DFT results

ordered Cd₀.₅Zn₁.₅I₃ (P2₁/m) / r²SCAN+rVV10 / volume per atom: 35.7 Å³ per atom
RbAg₂Te₂ (P2₁/m) / r²SCAN+rVV10 / volume per atom: 28.5 Å³ per atom
BiSbO₄ (bismuth antimonate) (Pnna) / HSE06 / volume per atom: 13.4 Å³ per atom; vs expt.: BiSbO4 (C2/c): volume 12.86 Å³/atom (293 K, diffraction)
Li4PtAg4Sn3 (P3m1) / r2SCAN / volume per atom: 17.3 Å³ per atom
Na2CeO3 (C2/m) / r2SCAN / volume per atom: 14.2 Å³ per atom
Ti₄Pt₂B₉ (P3m1) / r2SCAN / volume per atom: 9.4 Å³ per atom
ZrNb₆Al₅ (P6/mmm) / r2SCAN / volume per atom: 17.4 Å³ per atom
Ta₄Co₂N (Fd-3m) / r2SCAN / volume per atom: 13.8 Å³ per atom
RhGeRuTe₃ (P2₁) / r²SCAN+rVV10 / volume per atom: 21.1 Å³ per atom
RbBaHfTaO₆ (Cmcm) / r2SCAN / volume per atom: 14.9 Å³ per atom
Nb₄W₂AgBi (Cmcm) / r2SCAN / volume per atom: 19.6 Å³ per atom
Cd₃BeTe₄ (P-43m) / r²SCAN+rVV10 / volume per atom: 31.2 Å³ per atom